Calculated properties

C6H10INO2 (P-1), at 8 GPa by r2SCAN+rVV10 => atomic volume 7.6 A^3/atom [experimental value: C6H10INO2 (P-1) at ambient pressure: volume = 10.57 Å³/atom (293 K, diffraction)]
Nb2MoC (Cmcm) by SG4 => atomic volume 13.7 A^3/atom
NiAuAgSn2 (P3m1) by DFT-HSE06 => atomic volume 19.4 A^3/atom
MoCsSO6 (P312) by DFT-r2SCAN => atomic volume 15.8 A^3/atom
Ga2BaTe4 (Cccm) by DFT-PBEsol => atomic volume 33.9 A^3/atom
AlIn5P4As2 (P3m1) by DFT-PBEsol => atomic volume 25.4 A^3/atom
CdAuKS2 (P2/c), uniaxial strain ε = +0.5% along [100] by PET-OMat-S+D3(BJ) (machine-learned potential) => atomic volume 25.4 A^3/atom
MgGaZn2 (Pmma), uniaxial strain ε = +2% along [001] by MACE-MPA-0 (machine-learned potential) => atomic volume 17.3 A^3/atom